Hg4Cd2STe5 (P3m1, #156) (+1% uniaxial strain along [1-100]) was studied in SOGGA, where its lowest zone-centre optic mode frequency (negative when imaginary) equals 15.02 cm⁻¹. Within r2SCAN, hexagonal delafossite CuScO2 (+1% uniaxial strain along [0001]) is found to have a total (electronic + ionic) dielectric constant of 12.6. Within PET-OMAD-S (machine-learned potential), fluorite-type barium bromide (Fm-3m, #225) (remark: without LO-TO splitting) is found to have a highest phonon wavenumber at q = 0 (without LO–TO splitting) of 100 cm⁻¹. Within PBEsol, α-strontium aluminate is found to have a calculated electronic band gap of 4.20 eV. When it is measured, the optical gap is 6.5 eV (onset of fundamental absorption in VUV spectra). Within rVV10, ZrHf2SSe5 (Cm, #8) is found to have a calculated electronic band gap of 0.43 eV. Within r2SCAN, CuSrCl4 (I4/mcm, #140) (remark: not the ground state) is found to have a cell volume per atom of 25.0 A^3/atom. Sn2SiC (P3m1, #156) (+2% uniaxial strain along [0001], other dimensions held) was studied in PBEsol, where its lowest zone-centre optic mode frequency (negative when imaginary) equals 57.15 cm⁻¹. FeCaSrBaO6 (F-43m, #216) was studied in r2SCAN, where its unit-cell edge length a equals 8.140 Å, its mass density equals 5.133 g/cc and its nearest-neighbor distance averaged over all atoms equals 2.084 Å.